Calculated properties

DFT-r2SCAN gives monoclinic Cd3Cu3TeS3Se2 (Cm) a cell volume per atom of 23 A^3/atom.
DFT-HSE06 gives trigonal Au3Ag4Cu2Bi3 (P3m1) a cell volume per atom of 21 A^3/atom.
DFT-r2SCAN predicts that orthorhombic WTiIr2O8 (Cmm2) ((100)-plane biaxial strain: +0.5%) has a cell volume per atom of 11 A^3/atom.
DFT (LDA) gives CsCl-type SrTe (Pm-3m) a cell volume per atom of 31 A^3/atom.
DFT-r2SCAN gives Cd8Ge (I4/mmm) a cell volume per atom of 21 A^3/atom.
DFT-PBEsol predicts that orthorhombic NbWAgCu (Pmm2) has a cell volume per atom of 15 A^3/atom.
DFT-r2SCAN gives trigonal InAl5P2As4 (P3m1) ((0001)-plane biaxial strain: -1.5%) a cell volume per atom of 22 A^3/atom.
DFT-PBEsol predicts that orthorhombic strontium stannate (Imma) (under uniaxial strain of +2.4% in the [010] direction) has a cell volume per atom of 13 A^3/atom. Experiment gives unstrained SrSnO3 (Pnma) a volume of 13.13 Å³/atom (diffraction).
DFT-r2SCAN predicts that trigonal Hf6NO (P-3) ((0001)-plane biaxial strain: +1%) has a cell volume per atom of 17 A^3/atom.
MACE-MPA-0 (machine-learned potential) gives trigonal MgZn2O3 (P-3m1) a cell volume per atom of 10 A^3/atom.
DFT-HSE06 gives orthorhombic Y4Al5Zn (Amm2) (under uniaxial strain of +1% in the [100] direction) a cell volume per atom of 22 A^3/atom.
MACE-MPA-0 (machine-learned potential) predicts that orthorhombic Cs2Te3 (Cmc2_1) (under uniaxial strain of +1% in the [100] direction) has a cell volume per atom of 50 A^3/atom.